Task: estimate the PBEsol result for Fe1 Pd3 Ti4 (P4/mmm).
Answer: energy of formation -0.53 eV per atom

Q: What does vdW-DF2 give for Al1 Cu1 Mn1 Pt1 (F-43m) (parallel spin alignment)?
A: The density of states within about 0.4 eV of the Fermi level is 0.501 states/eV per atom, the spin polarisation near the Fermi level is -21.85 % and the largest spin moment on one atom is 3.547 μB.

Task: estimate the PBEsol result for Ba2 Cu1 Pt1 Sb2 (P-6m2).
Answer: energy of formation -0.82 eV per atom

Task: estimate the AM05 result for delta-Ni₂Al₃.
Answer: density of states within about 0.2 eV of the Fermi level 0.258 states/eV per atom

Task: estimate the r2SCAN result for Mg1 Pt3 (I4/mmm).
Answer: density 16.46 g/cm³, mean distance to the nearest neighbour 2.790 Å, lattice constant a 3.945 Å, lattice constant c 7.903 Å and mean distance from the Pt site to its 12 nearest neighbours 2.791 Å

Task: estimate the SOGGA11 result for AuIn2 (Pnma) (-2% biaxial strain in the (010) plane).
Answer: density of states within about 0.4 eV of the Fermi level 0.378 states/eV per atom

Task: estimate the r2SCAN result for Be1 Mg3 Te4 (P-4m2).
Answer: volume 30.7 Å³ per atom

Task: estimate the r2SCAN+D4 result for Cl1 Ga1 S1 (Amm2) (biaxial ε∥ = -0.75%, (001) plane).
Answer: hole mass (harmonic mean over directions) 1.598 m_e, energy relative to the unstrained cell 0.801 meV/atom and mean in-plane stress, positive in tension -0.637 GPa

Q: What does r2SCAN give for ZnScAlSe2Te2 (C2)?
A: The mean distance from the Zn site to its 4 nearest neighbours is 2.582 Å.

Task: estimate the PET-OMat-S (machine-learned potential) result for B2 Mn1 O6 Si1 (R-3).
Answer: bulk modulus 158 GPa

Task: estimate the PBEsol result for MoCuCo (P21/m).
Answer: density of states within about 0.2 eV of the Fermi level 0.508 states/eV per atom, shear modulus (Hill average) 88.36 GPa, Young's modulus (Hill average) 236.9 GPa, Poisson's ratio (Hill average) 0.341, longitudinal speed of sound in a polycrystal 6.058 km/s and transverse speed of sound in a polycrystal 2.979 km/s

Q: What does PBEsol give for Cu1 Ru3 (Pmm2)?
A: The density of states within about 0.2 eV of the Fermi level is 1.194 states/eV per atom, the mean Fermi velocity is 2.913 10⁵ m/s, the shear modulus (Hill average) is 119.6 GPa, the Young's modulus (Hill average) is 316.2 GPa, the Poisson's ratio (Hill average) is 0.322 and the longitudinal speed of sound in a polycrystal is 6.227 km/s.

Task: estimate the HSE06 result for K1 Li1 Sb1 Tl1 (R3m).
Answer: energy of formation -0.44 eV per atom

Q: What does revTPSS give for orthorhombic barium metatitanate (+4.5% shear deformation between [010] and [100]) (remark: doubtful)?
A: The mean electron mass is 0.58 electron masses.
As measured, BaTiO3 (P4mm) has an electron mass of 6.5 m_e (n-type).

Task: estimate the MACE-MPA-0 (machine-learned potential) result for cubic antiperovskite Sr3SiO (Pm-3m).
Answer: longitudinal speed of sound in a polycrystal 4.830 km/s, transverse speed of sound in a polycrystal 2.995 km/s and elastic Debye temperature 333.1 K

Q: What does r2SCAN give for Hg1 In1 Pd1 Pt1 (Pmmm) (at a pressure of 12 GPa)?
A: The density of states within about 0.2 eV of the Fermi level is 0.393 states/eV per atom and the mean Fermi velocity is 7.347 10⁵ m/s.

Q: What does MN15 give for post-perovskite magnesium metagermanate (biaxial ε∥ = +0.5%, (001) plane)?
A: The calculated band gap is 7.01 eV.
Measurements on unstrained MgGeO3 (Pbca) find an optical gap of 5.68 eV (polycrystal, 295 K, diffuse reflectance).

Task: estimate the r2SCAN+rVV10 result for Ge1 S6 Sn2 (R-3) (at a pressure of 2 GPa).
Answer: volume 20.7 Å³ per atom

Task: estimate the SevenNet-0 (machine-learned potential) result for Ag1 Ga1 O4 Zn2 (I-42m) (at a pressure of 16 GPa).
Answer: volume 11.4 Å³ per atom

Task: estimate the r2SCAN result for Nb1 W5 (P4/mmm).
Answer: calculated band gap 0.00 eV

Q: What does PET-OMat-S (machine-learned potential) give for AlIn2GaN4 (I-4)?
A: The volume is 13.4 Å³ per atom.

Task: estimate the PBEsol result for Al1 Au1 O6 Ti2 (P4/mmm).
Answer: energy of formation -1.89 eV per atom

Task: estimate the rVV10 result for C₁₀H₁₁NTe (P-1) (at a pressure of 2 GPa) (remark: doubtful: the cell isn't fully relaxed).
Answer: mean electron mass 1.77 electron masses

Task: estimate the PBEsol result for Ni2 Si3 V1 (R3m).
Answer: volume 13.1 Å³ per atom

Q: What does HSE06 give for Cu1 Ni3 Pt4 (P4/mmm) (+2% uniaxial strain parallel to [001]) (remark: doubtful)?
A: The energy relative to the unstrained cell is 2.566 meV/atom and the uniaxial stress, positive in tension is 2.756 GPa.

Task: estimate the MACE-MPA-0 (machine-learned potential) result for Ag6 Nb1 S8 Ta1 (P-4m2) (remark: without LO-TO splitting).
Answer: top optical phonon 382 cm⁻¹

Q: What does PET-OMat-S (machine-learned potential) give for YPt2Ge2 (P4/nmm)?
A: The volume is 18.7 Å³ per atom.

Q: What does LDA give for silver antimony ditelluride (Cmmm)?
A: The density of states within about 0.2 eV of the Fermi level is 0.421 states/eV per atom.

Q: What does SOGGA give for Ba1 Cr1 F6 (R-3m) (antiferromagnetic order between adjacent (10-11) planes)?
A: The net moment is 0.00 μB per atom.

Task: estimate the RS-DDH result for C₇H₈N₄S (P2₁) (at a pressure of 2 GPa).
Answer: calculated band gap 4.34 eV

Q: What does PBEsol give for Zr5Ir4Co (P4/mmm)?
A: The density is 12.58 g/cm³, the mean distance to the nearest neighbour is 2.800 Å, the lattice constant a is 3.110 Å, the lattice constant c is 17.52 Å and the mean distance from the Ir site to its first shell of neighbours is 2.944 Å.

Task: estimate the r2SCAN result for wolframite-type MnMoO4 (P2/c) (-1.5% biaxial strain in the (001) plane).
Answer: net moment 0.83 μB per atom